Calculated properties

## (010)-oriented SrAgBiSe3 surface (space group P21/m), thickness t = 4.2 Å
HISS+SOC results
electron affinity: 3.52 eV

## (110)-oriented SnS surface (space group I4/m), thickness t = 11.8 Å
GGA-PBEsol results
electron affinity: 4.22 eV
experiment: SnS (Pnma): electron affinity = 3.65 eV (single crystal, 300 K, XPS and IPES)

## PtS2 (space group Fd-3m), (001) surface, 10.0 Å film
GGA-PBEsol results
electron affinity: 5.26 eV

## (11-20)-oriented In2Al2BAs5 surface (space group R3m), thickness t = 4.0 Å
r²SCAN results
electron affinity: 3.70 eV

## (11-20)-oriented IrF3 surface (space group R-3c), thickness t = 7.4 Å
HSE results
electron affinity: 5.85 eV

## (11-20)-oriented BiInO3 surface (space group R3c), thickness t = 8.8 Å
GGA-PBEsol results
electron affinity: 3.87 eV

## (110)-oriented CaIrO3 surface (space group Cmcm), thickness t = 12.1 Å
HSE results
remark: doubtful
electron affinity: 4.93 eV

## BaZnOS (space group Pca21), (100) surface, 9.4 Å film
HSEsol results
electron affinity: 1.81 eV

## (110)-oriented Cu2HgGeSe2Te2 surface (space group Fmm2), thickness t = 11.9 Å
DFT-LDA results
electron affinity: 4.55 eV

## AgInSeTe (space group Cc), (010) surface, 8.8 Å film
WC results
electron affinity: 4.17 eV

## (100)-oriented VO2 surface (space group P-1), thickness t = 13.8 Å
HSE results
electron affinity: 3.66 eV

## CaBi2F8, (100) film, about 8 Å thick (on the ordered crystal's own axes), with H for the outermost F
r²SCAN results
electron affinity: 2.61 eV

## Ba2NH (space group P-3m1), (11-20) surface, 5.8 Å film
SCAN results
electron affinity: 1.08 eV

## (11-20)-oriented alpha-Ga2O3 surface, thickness t = 5.0 Å
HISS results
electron affinity: 4.43 eV
experiment: Ga2O3 (C2/m): electron affinity = 4 eV (approximate)

## Bi5SbS3Te6, Se substituting for Te (site 2 of 6) in a sheet, 1 in 12
PBEsol+D3(BJ) results
remark: doubtful
electron affinity: 4.29 eV

## (010)-oriented CuVO3 surface (space group Cm), thickness t = 6.3 Å
GGA-PBEsol results
electron affinity: 4.63 eV

## (11-20)-oriented CsScCdBr6 surface (space group P312), thickness t = 7.0 Å
HISS results
electron affinity: 3.13 eV

## (100)-oriented Pb4SSe3 surface (space group P21/m), thickness t = 8.6 Å
TASK results
electron affinity: 2.56 eV

## CdSn2O2Br2 (space group C2/m), 2D form, N = 2 layers
HSE results
electron affinity: 3.34 eV

## (110)-oriented Rb2MgCdF6 surface (space group Fm-3m), thickness t = 9.0 Å
HSE results
electron affinity: 3.46 eV

## (001)-oriented GeSi2 surface (space group Pmna), hydrogen-terminated film, 11.0 Å thick
HSE results
electron affinity: 3.43 eV

## (11-20)-oriented Ga3AlPAs3 surface (space group P3m1), thickness t = 5.9 Å
AM05 results
electron affinity: 4.33 eV

## (010)-oriented Cs2SrSn2Se4 surface (space group C2/m), thickness t = 8.5 Å
HISS results
remark: doubtful: the cells may differ in a second way, such as a distortion that only some of them made, so their differences needn't come from the stated change
electron affinity: 2.55 eV

## K2CuNbSe4 (space group Fddd), (010) surface, 16.7 Å film
BEEF-vdW results
electron affinity: 3.78 eV

## (11-20)-oriented CsCdTlCl6 surface (space group P312), thickness t = 6.8 Å
r²SCAN results
electron affinity: 5.19 eV

## ZrSnS4 (space group Cm), 2D form, N = 2 layers
TM results
electron affinity: 6.14 eV

## In2AlN3 (space group I-4m2), (100) surface, 5.1 Å film
r²SCAN results
electron affinity: 4.52 eV

## α-SnSe (space group Pnma), sheet, 3 layers
HSE results
electron affinity: 3.45 eV
experiment: SnSe (orthorhombic (GeS-type, Pnma)): electron affinity = 4.03 eV ((100) face, photoemission plus optical absorption)

## (100)-oriented Rb2UO4 surface (space group I4/mmm), thickness t = 4.3 Å
TASK results
electron affinity: 1.16 eV

## (100)-oriented Na2AgAsS4 surface (space group I-4), thickness t = 3.5 Å
TASK results
electron affinity: 3.18 eV

## MnOF2 (space group P21/c), (010) surface, 9.8 Å film
r²SCAN results
electron affinity: 6.00 eV

## GaNbO4 (space group I41md), (110) surface, 7.0 Å film
GGA-PBEsol results
electron affinity: 4.86 eV